Formula; Symmetry; Case; Theory; Remark; Result; lab value
D019 Fe3Sn; P63/mmc; +1.8% shear strain between [11-20] and [0001]; r2SCAN; -; magnetic moment 2.0 μB/atom; unstrained Fe3Sn (P63/mmc): saturation moment per atom 1.7 μB (single crystal, 2 K, SQUID magnetometry)
orthorhombic In1 P1 S3; Immm; -; PBEsol; -; formation energy -0.3 eV/atom; -
tetragonal ordered InSb0.5P0.5; P-4m2; -; PBEsol; -; "mean lattice thermal conductivity at 300 K 12.17 W/(m K); lattice thermal conductivity across the c axis at 300 K 13.00 W/(m K); lattice thermal conductivity along the c axis at 300 K 10.52 W/(m K); mean lattice thermal conductivity at 300 K with a single isotope of each element 12.22 W/(m K)"; -
orthorhombic strontium cadmium oxide (Sr2CdO3); Imm2; -; OFR2; doubtful; hole mass (harmonic mean over directions) 1.325 m_e; -
Ca2Zn3; Immm; -; mBEEF; doubtful: it includes the strain energy of another functional's geometry; formation energy -0.3 eV/atom; -
tetragonal intermetallic Ta2Ru; I4/mmm; -; BLYP; -; volume 17 Å³/atom; -
Ti4CuC2Sb; P-6m2; -; PBEsol; -; lowest optical phonon at the zone centre (negative if imaginary) 59.59 cm⁻¹; -
trigonal intermetallic Ni2In3; P-3m1; +2% biaxial (11-20) strain at constant perpendicular cell length; MS0; -; density of states within about 0.2 eV of the Fermi level 0.325 states/eV per atom; -
orthorhombic lanthanum gallate; -; [001], [010] shear strain component = +3%; PET-MAD-S 1.6 (machine-learned potential); -; lowest optical phonon at the zone centre (negative if imaginary) 54.88 cm⁻¹; -
tetragonal intermetallic Mg4Ag3Ga; P4/mmm; -; HSE06; -; theoretical band gap 0.0 eV; -
tetragonal intermetallic Mg3RhAg2; P4/mmm; -; HSE06; doubtful: it includes the strain energy of another functional's geometry; formation energy -0.4 eV/atom; -
LaRh2In2B; P4/mmm; on the lattice of LaCo2In2B; vdW-DF-cx; -; density of states within about 0.2 eV of the Fermi level 0.830 states/eV per atom; -
tetragonal strontium cobalt oxide (Sr3Co2O6); I4/mmm; -; PBEsol; -; lowest optical phonon at the zone centre (negative if imaginary) 93.40 cm⁻¹; -
orthorhombic intermetallic Ta2Mo3; Fmmm; -; r2SCAN; -; lowest optical phonon at the zone centre (negative if imaginary) 81.15 cm⁻¹; -
monoclinic intermetallic MgZnHf4In6; C2/m; -; SevenNet-0 (machine-learned potential); -; volume 21 Å³/atom; -
CoSn2; I4/mcm; +3% uniaxial strain along [110]; HSE06; -; volume 18 Å³/atom; unstrained CoSn2 (I4/mcm): volume 18.42 Å³/atom (diffraction)
orthorhombic ordered In0.6Al0.4Sb; Imm2; -; r2SCAN; without LO-TO splitting; highest zone-center phonon 305 cm-1; -
tetragonal barium silver chloride (BaAg2Cl8); I422; -; MS0; -; volume 30 Å³/atom; -
orthorhombic Ca2 Co4 Ge1 Sb1 Si2; Amm2; -; SevenNet-l3i5 (machine-learned potential); -; volume 16 Å³/atom; -
Ru2CuZn; P4mm; -; rev-vdW-DF2; -; theoretical band gap 0.0 eV; -
Nb2Ni3Co; R-3m; at 2.5 GPa; r2SCAN; -; volume 12 Å³/atom; -
rhombohedral copper gallium tin oxide (CuGaSn2O6); R3; -; HSE06; doubtful; theoretical band gap 0.5 eV; -
N2S3O2; C2/c; at 6 GPa; r2SCAN+D3(BJ); -; theoretical band gap 1.2 eV; -
hexagonal As1 Ca2 Cu2 Sb1; P-6m2; under biaxial strain of +1.2% in the (10-10) plane; r2SCAN; -; lowest optical phonon at the zone centre (negative if imaginary) 67.04 cm⁻¹; -